Calculated properties

compound, symmetry, case, method, remark, result, measured
NH4At, Imm2, +2% biaxial (001) strain at constant perpendicular cell length, r2SCAN, -, E_strain 1.008 meV/atom; average of the two in-plane principal stresses (tension taken as positive) 0.449 GPa, -
CaTiF6, Fm-3m, -1% uniaxial strain parallel to [110], N12, -, "calculated direct gap Eg,dir 4.640 eV", -
CsBiSeS, Cm, -, PBEsol0, -, calculated bandgap 2.23 eV, -
Ba2AlNbO6, Fm-3m, -, PBEsol, -, B0 173 GPa, -
Mg3ZnSe3Te, Cm, -, MACE-MPA-0 (machine-learned potential), -, V/N 28.0 A^3/atom, -
SnHgS2, P-3m1, -, r2SCAN, -, lattice parameter a 3.657 angstrom; c-axis lattice parameter 9.225 angstrom; density ρ 5.958 g cm⁻³; average nearest-neighbor distance ⟨dNN⟩ 2.845 angstrom, -
RbTe, Pbam, -, PBEsol+D4+SOC, -, V/N 36.5 A^3/atom, -
In4NAs2Sb, I-42m, P = 0.5 GPa, HSE06, -, calculated bandgap 0.00 eV, -
3R-WS2, R3m, at 1.5 GPa, LDA, -, calculated bandgap 0.71 eV, "WS2 (3R, R3m) at ambient pressure: optical gap 2.07 eV"
GaAl3SbAs3, R3m, -1.2% uniaxial strain parallel to [1-100], GFN1-xTB (tight binding), -, E_strain -0.473 meV/atom; axial stress under uniaxial loading (tensile positive) -0.514 GPa, -
Pb2Sn2Se2STe, Cm, -, PBEsol, -, ΔEf -0.44 eV per atom, -
monoclinic NaN3, -, -, HSE06, -, calculated bandgap 5.35 eV, -
KBiNb2O6, P4mm, -, HSE06, -, V/N 13.3 A^3/atom, -
Cd2Si2PSbAs2, C2, -1% uniaxial strain parallel to [010], PBEsol, -, V/N 24.2 A^3/atom, -
RbNaCdS2, I-4m2, -, PBEsol, -, me* 0.23 mₑ, -
Li3PSe4, Pmn21, -, GW (G0W0 from r2SCAN), -, "calculated direct gap Eg,dir 3.672 eV", -
Lu2Ga2P2SbAs, P2, same cell size and shape as In2Ga2P2SbAs, PBEsol, -, calculated bandgap 0.23 eV, -
Ga4AlP4As, Imm2, +1.6% biaxial (010) strain at constant perpendicular cell length, r2SCAN, without LO-TO splitting, maximum zone-center phonon frequency (no LO-TO splitting) 443 cm-1, -
Sn3InO, Pm-3m, -1% biaxial strain parallel to (001), SevenNet-l3i5 (machine-learned potential), -, minimum optical phonon frequency ω_min at the Γ point (imaginary modes negative) -285.5 cm-1, -
TbCuP2, I-4m2, -, PBEsol, -, V/N 17.0 A^3/atom, -
Zr2RhGe, P21/m, -, HSE06, without LO-TO splitting, maximum zone-center phonon frequency (no LO-TO splitting) 226 cm-1, -
RuPt2, I4/mmm, -, PBEsol, -, V/N 14.4 A^3/atom, -
ScZn3InO6, R3m, on the lattice of ScZn3GaO6, r2SCAN, -, calculated bandgap 1.00 eV, -
Mn2AlB2 MAB phase, -, -1% uniaxial strain parallel to [100], r2SCAN+rVV10, -, V/N 8.8 A^3/atom, unstrained Mn2AlB2 (Cmmm): volume 9.35 Å³/atom (diffraction)